Computed values

| compound | symmetry | system | lab value | theory | remark | result |
|---|---|---|---|---|---|---|
| trigonal TiSnNbS6 | P-31c, No. 163 | - | - | SCAN | - | DOS near E_F (about ±0.4 eV) 0.246 states/eV per atom |
| rhombohedral YGe3O6H3 | R3m, No. 160 | - | - | r²SCAN | - | cell volume per atom 14.6 Å³/atom |
| monoclinic Cu4ZnCdGe2S2Se6 | Cm, No. 8 | - | - | HSE06 | - | lattice constant a 11.09 Å; lattice parameter b 7.966 Å; c-axis length 7.926 Å; crystal density 5.289 g cm⁻³; nearest-neighbor distance averaged over all atoms 2.344 Å; ∠(a, c) of the conventional cell 90.41 ° |
| tetragonal Sc4RhCu3 | P4/mmm, No. 123 | - | - | MACE-MPA-0 (machine-learned potential) | - | Voigt–Reuss–Hill shear modulus 44.35 GPa; modulus of elasticity (Hill average) 114.4 GPa; elastic modulus C11 143.6 GPa; elastic modulus C12 65.13 GPa; elastic modulus C13 61.47 GPa; elastic modulus C33 151.9 GPa |
| orthorhombic bismuth diselenide | Ibam, No. 72 | - | - | SCAN+rVV10 | - | DOS near E_F (about ±0.4 eV) 0.255 states/eV per atom |
| rhombohedral RbIF6 | R-3m, No. 166 | - | - | PET-MAD-S 1.6 (machine-learned potential) | without LO-TO splitting | highest phonon wavenumber at q = 0 (without LO–TO splitting) 576 1/cm |
| Sb4SSeTe4 | - | nanosheet, uniaxial strain ε_xx = -2%, x ∥ shortest lattice vector | - | CHGNet 0.3.0 (machine-learned potential) | - | elastic strain energy 0.663 meV per atom; uniaxial membrane stress (negative in compression) -0.156 N/m |
| carbon dioxide-III | Cmce, No. 64 | - | - | LDA | - | electron band mass 1.34 m_0 |
| monoclinic AgSbS16F6 | C2/c, No. 15 | at a pressure of 1.5 GPa | - | HSE06+D3(BJ) | - | frequency of the lowest Γ-point optical mode (negative values denote imaginary frequencies) 29.43 1/cm |
| monoclinic ZrSn3S4Te4 | C2, No. 5 | - | - | r²SCAN | doubtful: it includes the strain energy of another functional's geometry | ΔH_f -0.53 eV/atom |
| trigonal InBP2 | P3m1, No. 156 | +1.5% biaxial strain in (0001), no Poisson relaxation | - | r²SCAN | - | nearest-neighbor distance averaged over all atoms 2.182 Å; shortest center-to-vertex distance in the P coordination polyhedron 1.959 Å; maximum first-shell bond length around phosphorus 2.486 Å |
| trigonal Hf3SnSe7Te | P3m1, No. 156 | - | - | rev-vdW-DF2 | - | cell volume per atom 26.0 Å³/atom |
| orthorhombic K3SbO4 | Imm2, No. 44 | - | - | r²SCAN | - | cell volume per atom 22.7 Å³/atom |
| rhombohedral LaAg4Al3 | R-3m, No. 166 | - | - | PBEsol | - | DOS near E_F (about ±0.2 eV) 0.379 states/eV per atom |
| tetragonal GeTa4C4Sn | I-4, No. 82 | - | - | r²SCAN | - | cell volume per atom 16.1 Å³/atom |
| Mg2GeSe4 | Fd-3m | - | - | SevenNet-0 (machine-learned potential) | - | aggregate compressional wave velocity V_P 4.393 km s⁻¹; isotropic aggregate V_S 1.994 km s⁻¹; Debye temperature (elastic) 232.2 K |
| C6H14N4O6 | P21/c | +1.5% biaxial strain in the (100) plane | - | HSE06+D3 | doubtful | hole effective mass (harmonic mean over directions) 6.028 m_0 |
| tetragonal WMnFeGa | P-42m, No. 111 | - | - | AM05 | - | cell volume per atom 12.2 Å³/atom |
| PbMg4Se2Te3 | I-4m2 | - | - | r²SCAN | - | cell volume per atom 32.8 Å³/atom |
| rhombohedral MgVBr6 | R-3, No. 148 | - | - | r²SCAN | - | DOS near E_F (about ±0.2 eV) 0.521 states/eV per atom; degree of spin polarisation around E_F 99.73 %; largest atomic spin magnetic moment 1.409 Bohr magnetons |
| rhombohedral MnPtO3 | R-3, No. 148 | - | - | PBEsol | - | net magnetization 0.00 Bohr magnetons per atom |
| black orthorhombic cesium lead iodide | - | - | volume = 44.51 Å³/atom (295 K, diffraction) | PBEsol | - | cell volume per atom 43.5 Å³/atom |
| monoclinic Hg5S3Se2 | Cm, No. 8 | uniaxial [010] strain of +2.4%, laterally clamped | - | PBE0 | - | computed VBM–CBM gap 0.61 eV |
| tetragonal Ag2MnSiSe4 | I-4, No. 82 | in the unit cell of Na2MnSiSe4 | - | mBEEF | - | computed VBM–CBM gap 1.08 eV |